First-principles data

compound	space group	system	measured	method	remark	result
rhombohedral Mg₅Ta₃N₈	R3̄m	neutral V_{Ta}, 32-atom simulation cell	-	DFT-HSE06	-	density of states within about 0.4 eV of the Fermi level 0.181 states/eV per atom
Mn3Fe2Co2	R-3m	(11-20) surface, 6.1 Å film	-	DFT-PBEsol	doubtful	net moment 0.38 μB/atom
Fe3Pt2Ni	P4/mmm	-	-	PET-OMat-S (machine-learned potential)	-	shear modulus (Hill average) 85.60 GPa; Young's modulus (Hill average) 201.1 GPa; elastic constant C11 238.2 GPa; elastic constant C12 -26.81 GPa; elastic constant C13 76.30 GPa; elastic constant C33 221.3 GPa
orthorhombic KAu₂PSe₄	I222	Si_{P}, 1 out of 4	-	DFT-r2SCAN	-	lattice constant a 6.589 Å; lattice constant b 7.800 Å; lattice constant c 8.609 Å; mean distance from the doped site to its 4 nearest neighbours 2.295 Å; change in volume per atom -3.025 %
tetragonal Sr₂LaRh₄Sb₃	P4̄m2	neutral V_{Sb} (4-fold site), 30-atom cell, μ_i = μ_i(pure element)	-	DFT-r2SCAN	-	defect formation energy 3.22 eV
fluorite-type PtSn2	Fm-3m	(311) surface, 5.8 Å film	-	r²SCAN+rVV10	-	density of states within about 0.2 eV of the Fermi level 0.428 states/eV per atom
A15 Mo₃Ge	-	Li_{Mo}, 1 out of 24	-	DFT-PBEsol	-	substitution energy 0.77 eV
orthorhombic V₂TiO₅	Cmcm	(0 0 1) facet, 14.6-Å-thick slab	-	PET-OMat-S (machine-learned potential)	-	surface energy 1.12 J/m2
rhombohedral LaAg₂Zn	R3̄m	neutral V_{Zn}, 32-atom cell, μ_i = μ_i(pure element)	-	DFT-r2SCAN	-	defect formation energy 1.03 eV
tetragonal Zr₄NiGe	I422	(1 0 0) facet, 9.7-Å-thick slab	-	PET-OMat-S (machine-learned potential)	-	surface energy 1.79 J/m2
SnS	P21/m	-	-	r²SCAN+rVV10	-	median energy of the optical transitions 2.882 eV
hexagonal Cr₂N	-	Al_{Cr}, 1 out of 18	-	r²SCAN+rVV10	-	density of states within about 0.4 eV of the Fermi level 0.961 states/eV per atom
monoclinic Hf₃PTe₃	P2₁/m	(0 1 0) facet, 9.6-Å-thick slab	-	DFT-HSE06	-	work function 4.14 eV
Nb5Cr4Al	P4/mmm	-	-	DFT-r2SCAN	-	energy of formation 0.09 eV/atom
rhombohedral HoOF	-	(101̄1) facet, 9.7-Å-thick slab	-	DFT-HSE06	doubtful	calculated band gap 4.67 eV
2H-WS₂	P6₃/mmc	Al_{W}, 25% Al-doped	undoped WS2 (2H, P63/mmc): band gap 1.35 eV	GFN1-xTB (tight binding)	doubtful: it relaxed to a cell whose proportions differ from the given one's by over 8%	calculated widest gap near the Fermi level 1.237 eV; calculated gap between filled and empty levels 0.000 eV
cubic CaYAuGe	F4̄3m	(1 1 0) facet, 10.1-Å-thick slab	-	r²SCAN+SOC	-	calculated band gap 0.00 eV
cubic Ba₂SrMnS₆	Fm3̄m	-	-	DFT-r2SCAN	doubtful: it includes the strain energy of another functional's geometry	energy of formation -1.45 eV/atom
monoclinic Ga₄TeSeS₂	Pm	2D form, 1L	-	HSE06+D3	-	cleavage energy 0.18 J/m2
orthorhombic Sc₇Si₂Te₂	Imm2	Al_{Si}, 1 out of 6	-	DFT-PBEsol	-	substitution energy 1.28 eV
trigonal Al₆PAs₃Sb₂	P3m1	neutral V_{Sb} (site 1 of 2), 48-atom cell, μ_i = μ_i(pure element)	-	DFT-PBEsol	doubtful	defect formation energy 2.68 eV
monoclinic Sb₂Te₃Se₂	Cm	-	-	rev-vdW-DF2	doubtful	volume 32.9 Å³/atom
Cu3Au-type Ni₃In	-	Pd_{Ni}, 1 out of 24	-	optPBE-vdW	-	density of states within about 0.4 eV of the Fermi level 1.127 states/eV per atom; spin polarisation near the Fermi level -25.29 %; net spin moment of the cell 5.126 μB; largest spin moment on one atom 0.255 μB
orthorhombic V₆CrOs₄Ru	Imm2	-	-	DFT-r2SCAN	-	density 12.72 g/cm³; mean distance to the nearest neighbour 2.546 Å; lattice constant a 4.210 Å; lattice constant b 5.977 Å; lattice constant c 12.66 Å; mean distance from Ru to its 8 nearest neighbours 2.611 Å
tetragonal Fe₂Rh₅AuAl₄	I4/mmm	-	-	MACE-MPA-0 (machine-learned potential)	doubtful: it relaxed to a cell whose proportions differ from the given one's by over 8%	shear modulus (Hill average) 64.61 GPa; Young's modulus (Hill average) 174.2 GPa; highest zone-centre vibration of the computed cell 318.7 cm⁻¹; Poisson's ratio (Hill average) 0.348; longitudinal speed of sound in a polycrystal 5.489 km/s; transverse speed of sound in a polycrystal 2.649 km/s
hexagonal FrPbCO₃F	P6̄m2	(112̄0) facet, 13.5-Å-thick slab	-	DFT (LDA)	doubtful: the cells may differ in a second way, such as a distortion that only some of them made, so their differences needn't come from the stated change	calculated smallest direct gap 3.113 eV
SrAl2Te4	-	(100) film, about 12 Å thick (on the ordered crystal's own axes), with S for the outermost Te	-	DFT-HSE06	-	ionization energy 5.79 eV
WMo	-	(100) film, about 8 Å thick, with Nb for the outermost Mo	-	DFT (LDA)	-	work function 4.28 eV
SrPt₂ZnGe	-	film with its surfaces parallel to the (100) planes, approximately 9 Å thick, indexed in the unit cell of the ordered structure	-	HSE12s	doubtful	density of states within about 0.2 eV of the Fermi level 0.343 states/eV per atom
triclinic Zn₆S₃SeTe₂	P1	Cl_{S} (site 1 of 3), 1 out of 6	-	DFT-PBEsol	-	substitution energy 1.24 eV
Ta3W2Mo	P4/mmm	(110) surface, 4.5 Å film	-	vdW-DF-cx	-	work function 4.42 eV
RhAsTe	P21/c	-	-	MACE-MPA-0 (machine-learned potential)	-	shear modulus (Hill average) 53.72 GPa; Young's modulus (Hill average) 138.7 GPa; Poisson's ratio (Hill average) 0.291; longitudinal speed of sound in a polycrystal 4.763 km/s; transverse speed of sound in a polycrystal 2.585 km/s; elastic Debye temperature 311.1 K